First-principles data

Q: What does r2SCAN meta-GGA give for β′-AgZn (space group Pm-3m)?
A: The density of states N(E) averaged over approximately E<sub>F</sub> ± 0.2 eV is 0.236 states/eV per atom, the average Fermi velocity is 15.21 10⁵ m/s, the polycrystalline shear modulus in the Voigt-Reuss-Hill approximation is 26.79 GPa, the Hill-averaged Young's modulus is 74.24 GPa, the stiffness matrix element C11 is 116.7 GPa and the stiffness matrix element C12 is 104.0 GPa.
Experiment gives AgZn (Pm-3m) a C11 of 101.9 GPa (ultrasonic pulse-echo data of Matsuo 1980).

Task: estimate the DFT (PBEsol) result for Ga<sub>4</sub>P<sub>2</sub>SbAs (space group Cm, #8) (-2.4% biaxial strain in the (001) plane).
Answer: V/N 22.0 Å³/atom

Q: What does PET-MAD-S 1.6 (machine-learned potential) give for HfTiN (space group Cmmm, #65) (-3% biaxial strain in the (100) plane)?
A: The E<sub>strained</sub> − E<sub>unstrained</sub> is 37.58 meV per atom and the average in-plane stress (tensile positive) is -15.32 GPa.

Task: estimate the LAK result for Ta<sub>3</sub>WSi<sub>2</sub> (space group C2, #5).
Answer: density of states N(E) averaged over approximately E<sub>F</sub> ± 0.4 eV 0.538 states/eV per atom

Task: estimate the DFT (PBE) result for Ta2O5 (space group Cmmm).
Answer: unit cell dimension a 3.866 Å, unit cell dimension b 13.14 Å, c-axis length 3.886 Å, calculated density 7.434 g cm⁻³, average nearest-neighbor distance ⟨d<sub>NN</sub>⟩ 1.947 Å and shortest center-to-vertex distance in the Ta coordination polyhedron 1.912 Å
As measured, Ta2O5 (α, tetragonal) has a density of 8.53 g/cm³ (X-ray).

Task: estimate the optB86b-vdW result for ordered Ge<sub>0.125</sub>Si<sub>0.875</sub> (space group Amm2, #38) (+0.5% biaxial strain in the (100) plane).
Answer: hole conductivity effective mass (directional harmonic mean) 0.198 m0

Q: What does HSE06@PBE give for InAl<sub>2</sub>P<sub>3</sub> (space group Imm2, #44)?
A: The calculated E<sub>g</sub> is 2.22 eV.

Task: estimate the DFT (PBEsol) result for YAgTe<sub>2</sub> (space group P-42<sub>1</sub>m, #113) (-2% uniaxial strain along [110]) (remark: doubtful).
Answer: ε(0) 18.6